1. BiPoI in P3m1: r2SCAN electronic part of the relative permittivity (ε$_{el}$) 12.60
2. YBiTe$_{3}$ in R3m: r2SCAN V/N 35.7 Å^3/atom
3. SnSiP in P-3m1: optB86b-vdW mass density 4.37 g/cc, decomposition energy ΔE$_{d}$ (compound minus competing phases) 44 meV per atom, density of states at the Fermi level 0.33 per eV per atom
4. BaAuSF in P42/ncm: r²SCAN+rVV10 V/N 21.8 Å^3/atom
5. CsYCdSe$_{3}$ in Cmcm: r²SCAN+rVV10 min. optical phonon freq. (Γ point) 40 1/cm, highest optical phonon frequency for q → 0 including the nonanalytic term 226 1/cm
6. K3NaHfTe4 in Pnma: r²SCAN+rVV10 with independent particles and HSE06's gap, at long wavelengths IPA birefringence Δn(0) in the static limit 0.025, independent-particle refractive index in the long-wavelength limit 2.18
7. CrB-type CaSi in Cmcm, compare: elements: LDA volume V calculated within the local density approximation (LDA) 22.25 Å^3/atom, E$_{form}$ calculated within the LDA -0.630 eV/atom [experiment: volume = 24.22 Å³/atom (diffraction), formation enthalpy = -99.2 kJ/mol (give or take 0.023, at 298 K, from vapour pressures by Knudsen effusion)]
8. La$_{3}$YSi$_{4}$ in Amm2: r2SCAN mass density 5.18 g/cc, cohesive energy per atom 5.12 eV/atom, density of states at the Fermi level 0.637 per eV per atom
9. KZnP in P6$_{3}$/mmc: r2SCAN electron effective mass 0.38 m0
10. (POBr$_{3}$)(Br$_{2}$)$_{3}$ in P6$_{3}$: r²SCAN+D4 with independent particles and HSE06's gap spread in the absorption edge across light polarizations 0.25 eV
11. cotunnite-type SnCl$_{2}$ in Pnma: GLLB-SC calculated minimum direct gap minus fundamental gap from GLLB-SC 0.01 eV
12. NaTlSe$_{2}$ in R-3m: r²SCAN, of the electrons alone refractive index (RI) 2.986, birefringence Δn 0.649
13. Hg$_{3}$OI in P-1, start: r²SCAN: GW (G0W0@r²SCAN) calculated band gap E$_{g}$ 2.05 eV
14. trigonal LaSc$_{3}$(BO$_{3}$)$_{4}$: r2SCAN Wigner coherence term as a fraction of the total lattice thermal conductivity at 300 K (r2SCAN, Boltzmann transport) 23 %, κ$_{L}$,max/κ$_{L}$,min (r2SCAN, 300 K) 1.1, smallest principal value of the lattice thermal conductivity tensor at 300 K calculated with the r²SCAN functional 2.57 W m⁻¹ K⁻¹, r2SCAN average phonon linewidth-to-frequency ratio at 300 K 2.8 %, largest eigenvalue of κ$_{lat}$ (r2SCAN, phonon BTE, T = 300 K) 2.79 W m⁻¹ K⁻¹, Λ$_{50}$ at 300 K (phonon BTE, r2SCAN) 4.8 nm
15. ordered Ga$_{0.2}$Al$_{0.8}$SbO$_{4}$ in C2/m: r²SCAN, averaged at 300 K avg. m$_{h}$* 1.41 m0
16. BaHSBr in R3m: r²SCAN+rVV10 net spin moment 0.00 μB/atom